When CaPdCu4 [F-43m] is calculated with HISS, the bulk modulus K is 93 GPa.
When ordered In$_{0.5}$Al$_{0.25}$Ga$_{0.25}$S [P1, #1] is calculated with PET-OMat-S (machine-learned potential), the bulk modulus K is 12 GPa.
When HfLiCsBr$_{4}$Cl$_{2}$ [C2, #5] is calculated with PET-MAD-S 1.6 (machine-learned potential), the bulk modulus K is 13 GPa.
When Sc$_{4}$P$_{3}$S [Cmmm, #65] is calculated with MACE-MPA-0 (machine-learned potential), the bulk modulus K is 94 GPa.
We ran PBEsol on Mg3Sc3Cu2 [P-62m] and found that its bulk modulus K is 64 GPa.
When rhombohedral AlF$_{3}$ is calculated with PET-OMAD-S (machine-learned potential), the bulk modulus K is 36 GPa. Experimentally, it has a bulk modulus of 53.06 GPa (powder, 295 K, diamond-anvil X-ray diffraction).
When Ag$_{2}$AuPt [P4mm, #99] is calculated with MACE-MPA-0 (machine-learned potential), the bulk modulus K is 120 GPa.
When PdMo$_{8}$ [I4/mmm, #139] is calculated with PBEsol, the bulk modulus K is 262 GPa.
When Mg5ZnTe6 [P31m] is calculated with PET-OMat-S+D3(BJ) (machine-learned potential), the bulk modulus K is 40 GPa.
We ran PET-MAD-S 1.6 (machine-learned potential) on In2Ga3As2Sb3 [Imm2] and found that its bulk modulus K is 51 GPa.
When AuCuIn2Te4 [I-42m] is calculated with PBEsol, the bulk modulus K is 51 GPa.
When In$_{4}$AsP$_{2}$Te [Cmmm, #65] is calculated with HSE06, the bulk modulus K is 72 GPa.